First-principles data

Task: estimate the HSE06 result for NaLi2BN2 in I4/mmm.
Answer: electronic permittivity 3.19, lowest optical vibration at Γ -29 cm⁻¹ and highest vibration at Γ, with the longitudinal shift 1861 cm⁻¹

Task: estimate the r2SCAN result for Rb4OBr2 in I4/mmm.
Answer: mean linear thermal expansion at 300 K in the full quasi-harmonic approximation by r2SCAN 64.8 10⁻⁶/K, share of the other modes' expansion at 300 K that stiffening modes cancel, by r2SCAN 0.0 % and adiabatic warming under pressure at 300 K by r2SCAN 33.5 K/GPa

Q: What does r2SCAN+rVV10 give for Zr5AlSb2 in I4/mcm?
A: The spin polarisation of the current, negative for the minority spin is 0.0 %, the root-mean-square Fermi velocity is 3.49 10⁵ m/s, the lowest plasma frequency of any direction is 1.88 eV, the resistivity times mean free path is 24.8 10⁻¹⁶ Ω m², the resistivity times mean free path, along the best axis is 13.2 10⁻¹⁶ Ω m² and the resistivity times mean free path, along the worst axis is 44.0 10⁻¹⁶ Ω m².

Q: What does HSE06 give for the bismuth oxide BiO2 in C2/c?
A: The calculated band gap is 2.35 eV.
As measured, it has an optical gap of 2.0 eV (at an unstated temperature).

Q: What does an independent-particle absorption spectrum (r2SCAN, shifted to HSE06's gap) give for the actinium chloride AcCl3 in P63/m (gap: HSE06, wavelength: 589, thickness: 500)?
A: The Abbe number is 44.0.

Q: What does r2SCAN give for TlGeCl3 in R3c?
A: The magnetic moment is 0.00 μB per atom.

Q: What does evGW0 from PBE give for NaTiON in Pmmn?
A: The least direct gap by evGW0 is 1.88 eV.

Task: estimate the PBEsol result for the zirconium titanium antimonide ZrTiSb in P4/nmm.
Answer: phonon-limited resistivity at 300 K along the best direction 20.23 μΩ cm, ratio of the highest to the lowest resistivity by direction 2.80 and resistivity at 300 K of a square wire 8 nm wide 37.1 μΩ cm

Task: estimate the r2SCAN result for Ti2AlN MAX phase.
Answer: phonon-limited resistivity at 300 K 18.0 μΩ cm
Experimentally, Ti2AlN (P63/mmc) has a resistivity of 35.002 μΩ cm (MAX phase, polycrystal, conductivity of a pellet).

Q: What does HSE06 give for delafossite CuInO2 in R-3m?
A: The calculated least direct gap is 2.68 eV.

Q: What does Boltzmann equation in PET-MAD, on a structure that the potential relaxed and DFT didn't give for Th2N2ClF in R3m (temperature: 300)?
A: The mean lattice thermal conductivity at 300 K by the Boltzmann equation in a learned potential is 6.18 W/(m K), the mean lattice thermal conductivity with one isotope of each element at 300 K by the Boltzmann equation in a learned potential is 6.19 W/(m K), the mean width of the phonons, as a share of their frequency, at 300 K by the Boltzmann equation in a learned potential is 1.6 %, the share of the lattice thermal conductivity that is tunnelling between modes at 300 K by the Boltzmann equation in a learned potential is 1 %, the share of the heat-carrying phonons' scattering that is by four-phonon collisions at 300 K by the Boltzmann equation in a learned potential is 4 % and the free path beyond which half of the heat is carried at 300 K by the Boltzmann equation in a learned potential is 27.2 nm.

Task: estimate the HSE06 result for fluorite-type SrCl2.
Answer: calculated band gap 6.59 eV
When it is measured, the band gap is 7.5 eV.

Task: estimate the r2SCAN+rVV10 result for the cesium lead chloride Cs2PbCl6 in Fm-3m.
Answer: change of the mean refractive index with pressure 58.10 10⁻³ per GPa, largest stress-optic coefficient 28.02 per TPa, largest acousto-optic figure of merit for longitudinal sound 83.45 10⁻¹⁵ s³/kg and largest Brillouin figure n⁷p²/ρv 529 10⁻⁹ m² s/kg

Q: What does PBEsol give for BaGaAl3 in I4mm?
A: The formation energy is -0.33 eV per atom.

Q: What does r2SCAN, for the best-conducting or the mean polarisation give for CaGaN in P4/nmm?
A: The photon energy at which transitions between bands give an ε2 of 1 for the best-conducting or the mean polarisation is 0.52 eV.

Task: estimate the r2SCAN+U result for the cesium lithium molybdenum oxide CsLiMoO4 in Pc.
Answer: formation energy -2.18 eV per atom